Calculated properties

Calculations on Ba₃O₂ in R3̄m with r2SCAN+rVV10 yield a theoretical bandgap energy of 0.00 eV. Calculations on Ba₈Bi₂O₁₁(001) in P1̄ with r²SCAN (remark: on (001), next to Ba, Bi and O) yield a H₂ dissociated-state energy with the fragments next to each other (r2SCAN meta-GGA) of -0.57 eV. Calculations on WC-type VN with LDA yield an elastic shear modulus of 292 GPa and a Young modulus of 700 GPa. In the lab, VN (NaCl type, Fm-3m) shows a shear modulus of 142 GPa. In the lab, VN (cubic, Fm-3m) shows a Young's modulus of 380 GPa (298 K). Calculations on FeCoSb(311) in F4̄3m with r²SCAN yield a surface energy per unit area of 1.49 J/m^2. With r2SCAN+rVV10, we obtain for K2Zn21Se22 in P-4m2 an elastic shear modulus of 28 GPa and a Young modulus of 72 GPa. With r²SCAN, we obtain for CoRhGe₂ in C2/m a formation energy of -0.29 eV atom⁻¹. With band alignment in G0W0 (on r2SCAN's bands), we obtain for AlGeAsO₆(010) in Pc (remark: about 0.6 eV less on a face of like energy) an ionization energy (G0W0) of 10.19 eV and a G0W0 electron affinity of the most stable surface of 5.91 eV. Calculations on the (102) surface of AgTaF6 in P42/mcm with r²SCAN yield an ionization potential (IP) of 8.01 eV. Calculations on RbYMnTe₃ in Cmcm with r2SCAN+rVV10 yield a maximum local moment m_max of 4.25 Bohr magnetons, a volume magnetization μ_0M of 0.00 T and an energy by which FM order is favored over the best competing order of -61 meV per magnetic atom. With r²SCAN, we obtain for ScIr₂Al in Fm3̄m a bulk elastic modulus of 213 GPa. Calculations on double perovskite Sr₂MgTeO₆ in I4/m with r²SCAN yield a crystallographic density D_x of 5.67 g cm⁻³, an E_compound − E_competing phases of -64 meV/atom and an E_coh of 5.01 eV atom⁻¹. With r2SCAN+rVV10, we obtain for BaHfSbP(001) in P4/nmm a work function of 4.14 eV. With r²SCAN, we obtain for SrHfN₂(001) in P4/nmm (remark: on (001), C next to Sr, H to N) a CH₄ dissociated-state energy with the fragments next to each other (r2SCAN meta-GGA) of 0.05 eV. Calculations on AgPS₃ in P4₂/mnm with r2SCAN+rVV10 yield a volume per atom of 23.3 Å³ per atom. In experiments on AgPS3 (C2/m), the volume is 21.13 Å³/atom (diffraction). With r²SCAN, we obtain for Ga₈SbAs₇ in Pmm2 a formation energy of -0.41 eV atom⁻¹. Calculations on Ta₂CTe₂ in P6₃mc with rev-vdW-DF2 yield a formation energy of -0.48 eV atom⁻¹.